DFT results

* Sb2Se2Te (R3m), (0001)-plane biaxial strain: +2%: PET-OMat-S+D3(BJ) (machine-learned potential) (remark: without LO-TO splitting) top zone-centre optical mode 178 1/cm
* NbMoS3Se (P3m1), at a pressure of 3 GPa: GFN1-xTB (tight binding) cell volume per atom 16.5 Å³/atom
* TiMoCN (R3m): PET-MAD-S 1.6 (machine-learned potential) (remark: without LO-TO splitting) top zone-centre optical mode 653 1/cm
* GeSc2Se2Te2 (I-4m2), -3.6% equibiaxial strain in (001), other strain components zero: TASK directionally averaged hole effective mass (harmonic mean) 0.137 m0
* Pb2HgSe3 (lead mercury selenide) (Immm): PET-OMat-S (machine-learned potential) wavenumber of the lowest-lying optical phonon at the Brillouin zone centre (negative if imaginary) -37.49 1/cm
* LaFeSe3 (lanthanum iron selenide) (Pm-3m): SevenNet-l3i5 (machine-learned potential) (remark: without LO-TO splitting) top zone-centre optical mode 175 1/cm
* Rh-Au-Cu-Zn compound RhAuCu2Zn4 (Pmmm): SevenNet-l3i5 (machine-learned potential) (remark: without LO-TO splitting) top zone-centre optical mode 205 1/cm
* Cd3BeS2Se2 (Cmm2): r²SCAN Debye temperature Θ_D from the average sound velocity 246.9 K
* GeTe, atomically thin sheet: rSCAN conduction band minimum below the vacuum level 3.37 eV
* WN (P63mc): r²SCAN DOS within ~0.2 eV of E_F 0.619 states/eV per atom
* WMo3S8 (tungsten molybdenum sulfide) (Cm), [001] axis strained uniaxially by +1.5%: HSE03 computed energy gap 1.15 eV
* SnSiO4 (F-43m): PBEsol0 computed E_g^dir 5.433 eV
* GaPO4 (I-4), [110] axis strained uniaxially by +2.4%: r²SCAN cell volume per atom 15.2 Å³/atom [experiment: unstrained GaPO4 (P3121): volume = 12.74 Å³/atom (293 K, diffraction)]
* LiPt6Pd (P4/mmm): PET-OMat-S (machine-learned potential) (remark: without LO-TO splitting) top zone-centre optical mode 373 1/cm
* SrAl2ZrO6 (strontium aluminum zirconium oxide) (P4/mmm), at a pressure of 2 GPa: GGA-PBEsol cell volume per atom 9.9 Å³/atom
* Na4BaCS (P-6m2): r²SCAN (remark: doubtful: it includes the strain energy of another functional's geometry) formation energy 0.03 eV atom⁻¹
* ZrTiO4 (Cmmm), +1.5% uniaxial strain along [001]: rigid-ion Morse (force field) E_strain 2.686 meV per atom, uniaxial stress (tension positive) 4.934 GPa
* La2GeBr2, atomically thin sheet, in-plane strain: +2.4%, biaxial: DFT-LDA conduction band minimum below the vacuum level 4.35 eV
* ScSb (Fm-3m), on the lattice of ScAs: rev-vdW-DF2 computed energy gap 0.00 eV
* MgCd4Zn3O8 (magnesium cadmium zinc oxide) (Pm), [001] axis strained uniaxially by -1.2%: SevenNet-0 (machine-learned potential) E_strain 0.492 meV per atom, uniaxial stress (tension positive) -0.893 GPa
* InAlAsSb (Pmm2), (001)-plane biaxial strain: +1.2%: PET-MAD-S 1.6 (machine-learned potential) E_strain 1.874 meV per atom, average of the two in-plane principal stresses (tension taken as positive) 0.865 GPa
* hexagonal CsMgCl3 (P63/mmc), -0.5% biaxial strain in the (0001) plane: GGA-PBE average electron effective mass 0.38 m0
* HfZrSe4 (hafnium zirconium selenide) (P-3m1), (0001)-plane biaxial strain: +2%: GW (G0W0@PBE) computed energy gap 0.85 eV
* Hf2WTiO8 (hafnium tungsten titanium oxide) (C2/m), (010)-plane biaxial strain: +0.8%: GGA-PBE (remark: doubtful) DOS within ~0.4 eV of E_F 0.526 states/eV per atom
* GeSSe, atomically thin sheet: GGA-PBEsol (remark: doubtful: the gap is so narrow that the bands may be crossed or inverted) computed energy gap 0.03 eV
* SnSSe, atomically thin sheet, in-plane strain: -0.8%, biaxial: GGA-PBE computed energy gap 0.89 eV
* AlGaP2 (aluminum gallium phosphide) (P-4m2), (001)-plane biaxial strain: -2%: GGA-PBEsol average electron effective mass 0.35 m0
* HfTiN2 (hafnium titanium nitride) (Pmmn), (001)-plane biaxial strain: -2%: GGA-PBEsol DOS within ~0.2 eV of E_F 0.356 states/eV per atom
* Mg3Zn2O5 (C2/m), +1.6% biaxial strain in the (001) plane, other dimensions held: PBE+D4 E_strain 5.630 meV per atom, average of the two in-plane principal stresses (tension taken as positive) 5.340 GPa
* Ta3CN2 (Imm2), +2% biaxial strain in the (001) plane: MACE-MPA-0 (machine-learned potential) E_strain 10.79 meV per atom, average of the two in-plane principal stresses (tension taken as positive) 7.366 GPa
* Ti3S5Se (P3m1): GGA-PBE DOS within ~0.2 eV of E_F 0.198 states/eV per atom
* Mn2HfTiO6 (manganese hafnium titanium oxide) (R3), (0001)-plane biaxial strain: +0.5%: SevenNet-l3i5 (machine-learned potential) E_strain 0.531 meV per atom, average of the two in-plane principal stresses (tension taken as positive) 1.458 GPa